Simulation summary

wolframite-type InVO4 by DFT-HSE06 → theoretical widest band gap in the vicinity of the Fermi level 3.128 eV, theoretical energy separation between the highest filled and lowest empty states 3.128 eV
strontium gallium oxide SrGa4O7 in Pmn2_1, No. 31 by PBEsol0 → theoretical widest band gap in the vicinity of the Fermi level 5.086 eV, theoretical energy separation between the highest filled and lowest empty states 5.086 eV
Zn3Ta2O8 in C2/c, Cu substituting for Zn (site 2 of 2), 1 in 6 by PBE0 (remark: doubtful) → theoretical widest band gap in the vicinity of the Fermi level 4.185 eV; vs experiment: undoped Zn3Ta2O8 (C2/c): band gap = 4.5 eV (powder, UV-Vis diffuse reflectance)
rock-salt YN, N-site Br, on 1 of 16 sublattice sites by BEEF-vdW → theoretical widest band gap in the vicinity of the Fermi level 0.218 eV, theoretical energy separation between the highest filled and lowest empty states 0.000 eV; vs experiment: undoped YN (Fm-3m): band gap = 1.5 eV
tin sulfide SnS2 in R-3m, No. 166 by HSE06+D3(BJ) → theoretical widest band gap in the vicinity of the Fermi level 2.296 eV, theoretical energy separation between the highest filled and lowest empty states 2.296 eV; vs experiment: SnS2 (2H, P-3m1): band gap = 2.2 eV (indirect)
MgCd5Te6 in P2 by GW (G0W0 from HSE06) → theoretical widest band gap in the vicinity of the Fermi level 1.927 eV, theoretical energy separation between the highest filled and lowest empty states 1.927 eV
TiO2(B), Ti-site Pd (5-fold site), on 1 of 12 sublattice sites by DD-RSH-CAM → theoretical widest band gap in the vicinity of the Fermi level 4.635 eV, theoretical energy separation between the highest filled and lowest empty states 4.635 eV; vs experiment: TiO2 (TiO2 (B), C2/m): band gap = 3.0 eV (n-type)
tin telluride SnTe in Pnma, No. 62, Te-site Se, dopant: Se, 12.5% by r²SCAN+rVV10 → theoretical widest band gap in the vicinity of the Fermi level 0.418 eV, theoretical energy separation between the highest filled and lowest empty states 0.418 eV; vs experiment: undoped SnTe (NaCl type, Fm-3m): band gap = 0.18 eV (at L)